SevenNet-0 (machine-learned potential) run on Cu2TiSe2Te [#44] finished: atomic volume = 24.0 A^3/atom
DFT (PBEsol) run on TiC [Cmmm] finished: atomic volume = 10.2 A^3/atom; vs experiment: TiC (Fm-3m): volume 10.13 Å³/atom (diffraction)